According to PBEsol, Ag substituting for Pt (AgPt) (next to 4 Co, 4 Mn, 2 Ni and 2 Pt) in Mn3Co2Pt2Ni5 in Pm (1/4 substitution) has a lattice constant a of 5.139 Å, a lattice constant b of 3.545 Å, a lattice constant c of 8.091 Å, a mean distance from the doped site to its 12 nearest neighbours of 2.612 Å and a change in volume per atom of 0.841 %.
At the r2SCAN level, Mg2Cd4Hg2AsTe7 in P1 (intermediate pair) shows a lattice constant a of 9.117 Å, a lattice constant b of 9.140 Å, a lattice constant c of 14.50 Å and a shortest distance between the two As atoms of 6.542 Å.
According to r2SCAN, F substituting for N (site 1 of 2) in Ti4CN3 in Cmmm (8.33% F) has a lattice constant a of 6.065 Å, a lattice constant b of 8.565 Å, a lattice constant c of 3.022 Å, a mean distance from the doped site to its 6 nearest neighbours of 2.303 Å and a change in volume per atom of 1.383 %.
According to r2SCAN, In substituting for Ge (InGe) (site 1 of 3) in Ca2Pt3AuGe4 in C222 (1/12 substitution) has a lattice constant a of 6.193 Å, a lattice constant b of 6.172 Å, a lattice constant c of 10.17 Å, a mean distance from the doped site to its 4 nearest neighbours of 2.661 Å and a change in volume per atom of 1.290 %.
According to r2SCAN+D3(BJ), Al substituting for Se (site 2 of 2) in gamma-GaSe in R3m (1 in 14) has a lattice constant a of 3.809 Å, a lattice constant c of 23.26 Å, a mean distance from the doped site to its 3 nearest neighbours of 2.449 Å and a change in volume per atom of -0.454 %.
At the r2SCAN level, CuNbO3 in P21/c shows a lattice constant a of 5.642 Å, a lattice constant b of 5.126 Å, a lattice constant c of 7.689 Å, a density of 6.133 g/cm³, a mean distance to the nearest neighbour of 1.920 Å and a β of the conventional cell of 95.31 °.
At the r2SCAN level, La3Ga in P63/mmc shows a lattice constant a of 7.225 Å and a lattice constant c of 5.313 Å.
At the r2SCAN level, Cu7Al in Fm-3m shows a lattice constant a of 7.224 Å.
At the r2SCAN level, Pb substituting for Cu in 2H-YCuO2 in P63/mmc (1 in 8) shows a lattice constant a of 3.516 Å, a lattice constant c of 11.71 Å, a mean distance from the doped site to its 2 nearest neighbours of 2.293 Å and a change in volume per atom of 2.018 %.
At the r2SCAN level, In substituting for Ge (InGe) in Cu2Sb-type manganese aluminum germanide in P4/nmm (1/8 substitution) shows a lattice constant a of 3.881 Å, a lattice constant c of 6.031 Å, a mean distance from the doped site to its 9 nearest neighbours of 2.721 Å and a change in volume per atom of 2.049 %.
According to r2SCAN, In substituting for Sn (InSn) (site 3 of 3) in Sn4S4Se3Te in Cm (1/8 substitution) has a lattice constant a of 13.09 Å, a lattice constant b of 7.615 Å, a lattice constant c of 7.645 Å, a mean distance from the doped site to its 6 nearest neighbours of 2.711 Å and a change in volume per atom of -0.628 %.
According to HSE06, a free-standing 2D crystal of MgVI4 has a lattice constant a of 4.145 Å, a lattice constant b of 7.162 Å and a height between the outermost atoms of 3.286 Å.
According to r2SCAN, Ti6CO2 in Pnnm has a lattice constant a of 4.771 Å, a lattice constant b of 5.206 Å, a lattice constant c of 8.974 Å, a density of 4.935 g/cm³, a mean distance to the nearest neighbour of 2.100 Å and a shortest distance between two atoms of 2.093 Å.
At the HSE06 level, Co substituting for Sc (CoSc) (site 2 of 2) in discandium trisulfide in Fddd (1/16 substitution) shows a lattice constant a of 7.358 Å, a lattice constant b of 10.33 Å, a lattice constant c of 22.03 Å, a mean distance from the doped site to its 6 nearest neighbours of 2.397 Å and a change in volume per atom of -1.859 %.
According to r2SCAN+D3(BJ), I substituting for Cl (site 2 of 3) in TiN3Cl3 in P-1 (1 in 12) has a lattice constant a of 5.826 Å, a mean distance from the doped site to its nearest neighbour of 2.579 Å and a change in volume per atom of 4.659 %.
According to r2SCAN, Cd substituting for Zn (CdZn) in Y2Pd4ZnSi3 in P-4m2 (1/4 substitution) has a lattice constant a of 4.163 Å, a lattice constant c of 10.09 Å, a mean distance from the doped site to its 4 nearest neighbours of 2.604 Å and a change in volume per atom of 1.009 %.
According to r2SCAN, B1 yttrium monoselenide has a lattice constant a of 5.759 Å, a density of 5.837 g/cm³, a mean distance to the nearest neighbour of 2.880 Å and a shortest distance between two atoms of 2.880 Å. When it is measured, a = 5.711 Å.
At the PBEsol level, As substituting for Ge (AsGe) in IrRhGe4 in Fddd (1/16 substitution) shows a lattice constant a of 8.325 Å, a lattice constant b of 8.353 Å, a lattice constant c of 11.75 Å, a mean distance from the doped site to its 4 nearest neighbours of 2.536 Å and a change in volume per atom of 0.144 %.
According to r2SCAN, Sn substituting for Ti (SnTi) (site 2 of 3) in SrPb2Ti3O9 in Pm (1/6 substitution) has a lattice constant a of 5.674 Å, a lattice constant b of 3.929 Å, a lattice constant c of 8.866 Å, a mean distance from the doped site to its 5 nearest neighbours of 2.030 Å and a change in volume per atom of 0.598 %.
At the r2SCAN level, BaPdTe in P63/mmc shows a lattice constant a of 4.727 Å and a lattice constant c of 9.123 Å.
At the r2SCAN level, La4SbTe2S in P2/m shows a lattice constant a of 7.762 Å, a lattice constant b of 4.477 Å, a lattice constant c of 7.883 Å, a density of 6.190 g/cm³, a mean distance to the nearest neighbour of 3.104 Å and a mean distance from S to its 6 nearest neighbours of 3.023 Å.
According to r2SCAN, Cr substituting for Zn (CrZn) in ilmenite-type zinc metagermanate (1/8 substitution) has a lattice constant a of 4.975 Å, a lattice constant c of 13.90 Å, a mean distance from the doped site to its 3 nearest neighbours of 2.063 Å and a change in volume per atom of 0.693 %.
According to r2SCAN, Sc3Cu2Ga9 in Immm has a lattice constant a of 4.015 Å, a lattice constant b of 9.753 Å and a lattice constant c of 11.72 Å.
At the PBEsol level, Mn substituting for Rh in NbRh in P4/mmm (1 in 16) shows a lattice constant a of 2.827 Å, a lattice constant c of 3.832 Å, a mean distance from the doped site to its 12 nearest neighbours of 2.793 Å and a change in volume per atom of -0.114 %.